Relaxed structures from a DFT study of 3C-SiC (F-43m) with S on 3.12% of the C sites (1.5×10²¹ cm⁻³); periodic array of neutral dopants, at the undoped r2SCAN lattice

They can include metastable forms, forms that only their symmetry keeps from distorting, and reference structures, such as a clean host or a free molecule. Many lattices were held, and may come from another functional.

A doped cell (31 C, 1 S and 32 Si atoms), relaxed in r2SCAN on the undoped crystal's lattice:
64
Lattice="8.7134 0 0 0 8.7134 0 0 0 8.7134" pbc="T T T"
Si 4.368 0.002 0.002
Si 2.18 2.19 0.002
Si 6.517 2.196 0.009
Si 4.375 4.339 0.009
Si 8.711 4.345 0.002
Si 6.523 6.533 0.002
Si 8.54 0.173 0.173
Si 2.351 6.362 0.173
C 1.096 1.112 1.112
C 5.443 1.091 1.091
C 3.269 3.265 1.091
C 7.622 3.27 1.091
C 1.082 5.423 1.112
C 5.449 5.444 1.091
C 3.29 7.631 1.112
C 7.602 7.617 1.112
Si 2.18 0.002 2.19
Si 6.517 0.009 2.196
Si 4.357 2.179 2.179
Si 8.704 2.196 2.196
Si 2.187 4.339 2.196
Si 6.535 4.356 2.179
Si 4.375 6.526 2.196
Si 8.711 6.533 2.19
C 3.269 1.091 3.265
C 7.622 1.091 3.27
C 1.089 3.268 3.268
C 5.446 3.268 3.268
C 3.269 5.444 3.27
C 7.622 5.444 3.265
C 1.089 7.624 3.268
C 5.446 7.624 3.268
Si 4.375 0.009 4.339
Si 8.711 0.002 4.345
Si 2.187 2.196 4.339
Si 8.704 4.339 4.339
Si 2.18 6.533 4.345
Si 6.517 6.526 4.339
Si 6.535 2.179 4.356
Si 4.357 4.356 4.356
C 1.082 1.112 5.423
C 5.449 1.091 5.444
C 3.269 3.27 5.444
C 7.622 3.265 5.444
C 1.096 5.423 5.423
C 5.443 5.444 5.444
C 3.29 7.617 5.423
C 7.602 7.631 5.423
Si 2.351 0.173 6.362
Si 8.54 6.362 6.362
Si 6.523 0.002 6.533
Si 4.375 2.196 6.526
Si 8.711 2.19 6.533
Si 2.18 4.345 6.533
Si 6.517 4.339 6.526
Si 4.368 6.533 6.533
C 3.29 1.112 7.631
C 7.602 1.112 7.617
C 1.089 3.268 7.624
C 5.446 3.268 7.624
C 3.29 5.423 7.617
C 7.602 5.423 7.631
S 1.089 7.624 7.624
C 5.446 7.624 7.624
